DFT results

tetragonal TiPt6Pd [P4/mmm, tetragonal] by HISS -> theoretical VBM–CBM gap 0.0 eV
3R-niobium(IV) selenide, -1% biaxial strain parallel to (0001) by rVV10 -> V/N 22 A^3/atom; vs measured: unstrained NbSe2 (R3m): volume 21.62 Å³/atom (diffraction)